Simulation summary

r²SCAN predicts that a random alloy of Ba0.7Ca1.3CuO3 [Immm, No. 71] has a volume of 14.1 Å3/atom.

r²SCAN+rVV10 gives Ca2As [Cmcm] a volume of 28.1 Å3/atom.

r²SCAN gives a random alloy of CaLuAlO4 [Pnma, No. 62] a volume of 11.3 Å3/atom.

r²SCAN predicts that a random alloy of Ba4Nb0.75Ta1.25O9 [P63/m, No. 176] has a volume of 17.7 Å3/atom.

r²SCAN gives the vanadium selenide VSe [P63/mmc, No. 194] a volume of 18.4 Å3/atom. As measured, it has a volume of 16.59 Å³/atom (diffraction).

r²SCAN predicts that CrP2 [C2/m] has a volume of 12.5 Å3/atom.

r²SCAN+rVV10 gives CuSb6O16S2 [P-1, No. 2] a volume of 14.5 Å3/atom. As measured, it has a volume of 14.58 Å³/atom (293 K, diffraction).

r²SCAN+rVV10 gives Ni2PTe2 [P63/mmc, No. 194] a volume of 19.6 Å3/atom.